formula  symmetry  case  experiment  functional  net magnetization [μB per atom]
La₄Mn₃FeSi₄  No. 121  -  -  PBEsol  0.42
CoAuAg₂  No. 25  -  -  LDA  0.44
ordered MnSe₀.₇₅Te₀.₂₅  No. 25  -3.6% uniaxial strain parallel to [100]  -  r²SCAN  0.00
rutile vanadium dioxide  No. 136  rutile-type starting structure  -  MS2  0.33
La2Ni9Si6  P6/mmm  -  -  PBE  0.00
La₂Cu₂Cr₃O₁₀  No. 139  -  -  r²SCAN  0.01
CoCuPt  No. 194  in the unit cell of CoCuIn  -  PW91  0.73
NiSO₄ (nickel sulfate)  No. 63  -  -  PBEsol  0.33
CoPt  No. 44  -  CoPt (CuAu type, P4/mmm): saturation moment per atom = 1 μB (0 K, ordered state)  PBE  1.09
SnHgTiTe₄  No. 160  -  -  vdW-DF-C09  0.05
Bi2RuFeO6  C2/m  at 1.5 GPa  -  HSE03  0.60
CrAl3O6  R3  at 1.5 GPa  -  HSE06  0.30
B2 iron rhodium  No. 221  -4.5% biaxial strain parallel to (001), zero out-of-plane strain  unstrained FeRh (CsCl-type, Pm-3m): saturation moment per atom = 1.85 μB (polycrystal, 52.0 at.% Rh; high-temperature ferromagnetic phase, extrapolated to 0 K, magnetization)  PBE  2.03
Fe₈Co₅Ni₃  No. 10  -1.6% (001) biaxial strain  -  PBEsol  2.06
Nd₂NiO₄  No. 139  -  -  PBE  0.82
CsCrF₄  No. 189  -  -  r²SCAN  0.17
PdFePtNi  No. 47  -  -  PBE  1.18
NbMn  Cmmm  -  -  PW91  0.28
CuV₂Se₄  No. 227  -  -  PBEsol  0.43
K4MnZn3F12  R-3m  -  -  r²SCAN  0.25
antiperovskite Fe₃ZnC  -  -  -  r²SCAN  1.36
Hf2ZrMoO8  Amm2  -  -  TPSS  0.17
Fe₂Co₃PtNi₆  No. 6  +1% (010) biaxial strain  -  PBEsol  1.19
CoAl  R-3m  spins ferromagnetic  -  r²SCAN  0.59
CrSb₂ (chromium diantimonide)  No. 34  -  CrSb2 (I4/mcm): saturation moment per atom = 0.4 μB (saturation moment)  PBEsol  0.00
Tl2NiZrTe4  I-42m  -  -  LDA  0.06
Ba₂Mn₃As₂O₂  No. 119  -1% uniaxial strain parallel to [110]  -  PBE  0.45
Cr2O3  R-3c  -2.25% uniaxial strain along [0001], other dimensions held  -  LDA  0.00
WTi3O8  Cmmm  -  -  PBE  0.06
Cs₂AgMnF₆  No. 225  -  -  LDA  0.40
MnFe  P4/nmm  +1.5% biaxial strain in the (001) plane, other dimensions held  -  LDA  1.47
TiRhAl2  I4/mmm  on the lattice of TiCoAl2  -  PBE  0.32